At the MACE-MPA-0 (machine-learned potential) level, a neutral O-site vacancy (VO) (next to 2 Ge and 1 Si) in GeSiO4 (space group Cmmm, orthorhombic) (supercell size: 24 atoms, reference: pure elements) shows an energy of formation of 5.1 eV. At the DFT (PBE) level, the FeSi-type MnSi(001) surface (6.8 Å thick layer) shows an average nearest-neighbour interatomic distance of 2.357 Å, a vertical distance between the film's topmost and bottommost nuclei of 5.338 Å and a shortest interatomic distance d_min of 2.339 Å. At the MACE-MPA-0 (machine-learned potential) level, hexagonal Ce2O3 shows an average volume per atom of 15 Å³/atom. When Ce2O3 (P321) is measured, the volume is 15.80 Å³/atom (diffraction). According to PET-OMAD-S (machine-learned potential), a neutral Ti-site vacancy (VTi) (next to 2 C and 4 N) in Ti5CN4 (space group C2/m, monoclinic) (supercell size: 30 atoms, reference: pure elements) has an energy of formation of 4.9 eV. At the MACE-MPA-0 (machine-learned potential) level, KLi3PbO4 (space group P-1, triclinic) shows a formation energy from the elements of -1.7 eV per atom. At the r2SCAN meta-GGA level, the (0001) surface of Nb3Te4 (space group P63/m) (5.5 Å film) shows a computed Eg of 0.0 eV. In experiments on bulk Nb3Te4 (Nb3Te4 type, P63/m), the band gap is 0 eV (a metal, no gap). At the vdW-DF-cx level, Ruddlesden-Popper Ba2SnO4 (space group I4/mmm, tetragonal) shows an average volume per atom of 17 Å³/atom. When Ba2SnO4 (I4/mmm) is measured, the volume is 16.17 Å³/atom (diffraction). At the HSE06@PBE level, the (010) surface of Cd2SnO4 (space group Pbam) (14.9 Å film) shows an ionization energy of 7.1 eV.